Simulation summary

compound & space group & system & functional & remark & result & measured \\
\hline
MgAl2O4 & Imma & - & HSE06@PBE & - & theoretical maximum gap around the Fermi energy 6.587 eV; theoretical energy gap between occupied and unoccupied states 6.587 eV & - \\
monoclinic Zn5S4Te & Cm, no. 8 & - & HSE06@PBE & - & theoretical maximum gap around the Fermi energy 1.048 eV; theoretical energy gap between occupied and unoccupied states 1.048 eV & - \\
monoclinic SnGe2N4 & P21/m, no. 11 & neutral V(Ge) (site 1 of 2), 28 atoms per supercell & PBE+D3 & doubtful & theoretical maximum gap around the Fermi energy 0.392 eV & - \\
InGaAl2O6 & Cm & Cl substituting for O (next to 2 Al, 1 Ga and 1 In), 1 in 18 & revPBE+D3(BJ) & - & theoretical maximum gap around the Fermi energy 2.535 eV; theoretical energy gap between occupied and unoccupied states 0.000 eV & - \\
rhombohedral CdSnO3 & R32, no. 155 & In(Sn), substituted fraction x = 1/6 & PBE & - & theoretical maximum gap around the Fermi energy 0.490 eV; theoretical energy gap between occupied and unoccupied states 0.000 eV & undoped CdSnO3 (Pnma): band gap 3.0 eV (powder) \\
Al4Se3S & P3m1 & Cd substituting for Al (site 3 of 4), 1 in 16 & HSEsol & - & theoretical maximum gap around the Fermi energy 1.186 eV; theoretical energy gap between occupied and unoccupied states 0.000 eV; maximum local spin moment 0.089 μB & - \\
tetragonal ScGaAlN3 & I4mm, no. 107 & S(N) (next to 1 Al, 1 Ga and 4 Sc), 6.67% S-doped, under -2% (001) epitaxial strain & LDA & doubtful & theoretical maximum gap around the Fermi energy 0.600 eV & - \\
rhombohedral InScNP & R3m, no. 160 & neutral V(In), 28 atoms per supercell & PBEsol & - & theoretical maximum gap around the Fermi energy 0.364 eV; theoretical energy gap between occupied and unoccupied states 0.000 eV & - \\
trigonal Cd3SSeTe & P3m1, no. 156 & - & HSE06 & - & theoretical maximum gap around the Fermi energy 0.877 eV; theoretical energy gap between occupied and unoccupied states 0.877 eV & - \\
Bi2Al4O9 & Pbam & neutral Al vacancy (6-fold site), 30-atom cell & HSE06 & - & theoretical maximum gap around the Fermi energy 2.100 eV; theoretical energy gap between occupied and unoccupied states 0.000 eV; net magnetic moment of the simulation cell (spin only) 3 μB; maximum local spin moment 0.551 μB & - \\
rhombohedral PbSnTe2 & R-3m, no. 166 & - & HSE06 & - & theoretical maximum gap around the Fermi energy 0.738 eV; theoretical energy gap between occupied and unoccupied states 0.738 eV & - \\
skutterudite IrSb3 & - & - & HSEsol & - & theoretical maximum gap around the Fermi energy 0.712 eV; theoretical energy gap between occupied and unoccupied states 0.712 eV & - \\
Hf2ZrTiO8 & Pm & - & B3LYP & - & theoretical maximum gap around the Fermi energy 4.903 eV; theoretical energy gap between occupied and unoccupied states 4.903 eV & - \\
LuNiP & F-43m & neutral Cu interstitial, 24-atom cell & AM05 & - & theoretical maximum gap around the Fermi energy 0.203 eV; theoretical energy gap between occupied and unoccupied states 0.000 eV & - \\
rhombohedral Al3V3N8 & R3, no. 146 & - & PBEsol & - & theoretical maximum gap around the Fermi energy 0.251 eV; theoretical energy gap between occupied and unoccupied states 0.251 eV & - \\
trigonal ScGe2SbTe5 & P3m1, no. 156 & As(Te) (next to 3 Sb), substituted fraction x = 1/20 & vdW-DF-cx & - & theoretical maximum gap around the Fermi energy 0.319 eV; theoretical energy gap between occupied and unoccupied states 0.000 eV & - \\
orthorhombic Ge3Si3N8 & Imm2, no. 44 & B(Ge) (6-fold site), substituted fraction x = 1/6 & PBE0 & doubtful: the k-mesh, or the interpolation on it, may be too coarse & theoretical maximum gap around the Fermi energy 2.164 eV; theoretical energy gap between occupied and unoccupied states 0.000 eV & - \\
ZnWO4 & P2/c & neutral O vacancy (3-fold site), 24-atom cell & HSE06@PBE & - & theoretical maximum gap around the Fermi energy 2.384 eV; theoretical energy gap between occupied and unoccupied states 2.384 eV & - \\
monoclinic K5Cl3Br2 & C2/m, no. 12 & - & r²SCAN & - & theoretical maximum gap around the Fermi energy 5.154 eV; theoretical energy gap between occupied and unoccupied states 5.154 eV & - \\
orthorhombic In2GaAsSb2 & Pmn21, no. 31 & - & B3LYP & doubtful & theoretical maximum gap around the Fermi energy 0.287 eV; theoretical energy gap between occupied and unoccupied states 0.287 eV & - \\
tetragonal BeZnSe2 & I-42d, no. 122 & In(Zn), substituted fraction x = 1/8 & PBE & - & theoretical maximum gap around the Fermi energy 1.688 eV; theoretical energy gap between occupied and unoccupied states 0.000 eV & - \\
trigonal Y2H6P3F3 & P321, no. 150 & neutral P(i), 42 atoms per supercell & PBEsol & - & theoretical maximum gap around the Fermi energy 1.901 eV; theoretical energy gap between occupied and unoccupied states 0.418 eV & - \\
trigonal Mo4S5Se3 & P3m1, no. 156 & W(Mo) (site 1 of 4), substituted fraction x = 1/12 & HSE06@PBE & - & theoretical maximum gap around the Fermi energy 0.866 eV; theoretical energy gap between occupied and unoccupied states 0.866 eV & - \\
rhombohedral Ru4GeSi3 & R3, no. 146 & - & PBE & - & theoretical maximum gap around the Fermi energy 0.216 eV; theoretical energy gap between occupied and unoccupied states 0.216 eV & - \\
MgZnSe2 & P3m1 & Al substituting for Zn, 1 in 9 & r²SCAN & - & theoretical maximum gap around the Fermi energy 2.159 eV; theoretical energy gap between occupied and unoccupied states 0.000 eV & - \\
monoclinic Cd5SeTe4 & Cm, no. 8 & - & HSE06@PBE & - & theoretical maximum gap around the Fermi energy 1.090 eV; theoretical energy gap between occupied and unoccupied states 1.090 eV & Cd5SeTe4 (alloy, F-43m): band gap 1.43 eV (photoluminescence) \\
WMoSe3Te & P3m1 & neutral Mo-on-W antisite (next to 3 Se and 3 Te), 36-atom cell & HSE06@PBE & - & theoretical maximum gap around the Fermi energy 1.002 eV; theoretical energy gap between occupied and unoccupied states 1.002 eV & - \\
trigonal SnSi5C6 & P3m1, no. 156 & P(Si) (site 1 of 5), substituted fraction x = 1/15 & PBE & - & theoretical maximum gap around the Fermi energy 0.681 eV; theoretical energy gap between occupied and unoccupied states 0.000 eV & - \\
Cd3Hg3STe5 & Cm & neutral Te vacancy (site 3 of 5), 36-atom cell & HSE06 & - & theoretical maximum gap around the Fermi energy 1.096 eV; theoretical energy gap between occupied and unoccupied states 1.096 eV & - \\
orthorhombic TiP2S6 & Fdd2, no. 43 & neutral Ti(i), 36 atoms per supercell & PBE & - & theoretical maximum gap around the Fermi energy 0.841 eV; theoretical energy gap between occupied and unoccupied states 0.000 eV & - \\
trigonal KAlMo2O8 & P-3m1, no. 164 & - & HSE06@PBE & - & theoretical maximum gap around the Fermi energy 5.670 eV; theoretical energy gap between occupied and unoccupied states 5.670 eV & - \\
orthorhombic LiH2N & Fddd, no. 70 & - & PBEsol & - & theoretical maximum gap around the Fermi energy 2.955 eV; theoretical energy gap between occupied and unoccupied states 2.955 eV & - \\